Within r²SCAN, Zr31N32 (space group #221) is found to have a V/N of 12.2 Å3/atom.
Sn2GeO6 (space group #60) was studied in HSE06, where its V/N equals 10.8 Å3/atom.
PdIn (space group Pm-3m) was studied in LDA, where its V/N equals 16.6 Å3/atom.
YSiBO5 (space group #152) was studied in r²SCAN, where its V/N equals 10.4 Å3/atom.
BaP2F12 (space group #113) was studied in HSE06+D3, where its V/N equals 14.6 Å3/atom.
Pd5Cs12C10 (space group #148) was studied in r²SCAN, where its V/N equals 28.4 Å3/atom.
Within r²SCAN, Al8La7SrO24 (space group #221) is found to have a V/N of 10.9 Å3/atom.
TiScSb (space group #189) was studied in r²SCAN+rVV10, where its V/N equals 21.0 Å3/atom.
MgAl2MoTe2S4 (space group R3m) was studied in r²SCAN+rVV10, where its V/N equals 22.2 Å3/atom.
Within r²SCAN, HfTa3SiB3O16 (space group P-4m2) is found to have a V/N of 9.3 Å3/atom.
Ta2MgO6 (space group #60) was studied in r²SCAN, where its V/N equals 11.5 Å3/atom. Experimentally, Ta2MgO6 (P42/mnm) has a volume of 11.38 Å³/atom (diffraction).
Within r²SCAN+rVV10, AlBe3Cu3SiTe8 (space group #81) is found to have a V/N of 24.7 Å3/atom.
Within r²SCAN, Cu2WS4 (space group P-42m) is found to have a V/N of 22.8 Å3/atom.
Within r²SCAN, Ir24Ge2O3 (space group #2) is found to have a V/N of 14.4 Å3/atom.
Within r²SCAN, HfAu2MgO4 (space group #15) is found to have a V/N of 13.5 Å3/atom.
Within r²SCAN, Al17Si2P17 (space group #160) is found to have a V/N of 20.6 Å3/atom.
Within r²SCAN, Sr2GeSi7O18 (space group #1) is found to have a V/N of 13.9 Å3/atom.
Al9Co10Mn (space group #1) was studied in r²SCAN, where its V/N equals 11.6 Å3/atom.
Rb2GeBr4 (space group #62) was studied in r²SCAN, where its V/N equals 36.7 Å3/atom.
Within r²SCAN, Co2UGe2 (space group #139) is found to have a V/N of 16.0 Å3/atom. In the lab, Co2UGe2 (I4/mmm) shows a volume of 15.81 Å³/atom (diffraction).
Zn12AuHf11O36 (space group P1) was studied in HSE06, where its V/N equals 11.6 Å3/atom.
Within r²SCAN, MnGe16MoSi6O48 (space group #1) is found to have a V/N of 13.4 Å3/atom.
AlCuSi2P4 (space group #31) was studied in r²SCAN, where its V/N equals 18.5 Å3/atom.
NiTeO3 (space group #62) was studied in r²SCAN+U, where its V/N equals 11.7 Å3/atom.
BSb (space group F-43m) was studied in r²SCAN, where its V/N equals 18.1 Å3/atom.
Within r²SCAN+rVV10, InCdAsTe (space group #31) is found to have a V/N of 31.1 Å3/atom.
Within r²SCAN+rVV10, Tl6W2TeO18 (space group P3) is found to have a V/N of 13.2 Å3/atom.
Pd2Ca2Sb (space group #71) was studied in PBEsol, where its V/N equals 22.0 Å3/atom.
BeZnHg3Se5 (space group #1) was studied in r²SCAN+rVV10, where its V/N equals 24.6 Å3/atom.
NbSb2 (space group #12) was studied in PBEsol, where its V/N equals 22.2 Å3/atom. As measured, it has a volume of 22.35 Å³/atom (diffraction).
Ti5Te8 (space group #146) was studied in PBEsol, where its V/N equals 24.3 Å3/atom.
CuF (space group #152) was studied in r²SCAN, where its V/N equals 12.2 Å3/atom.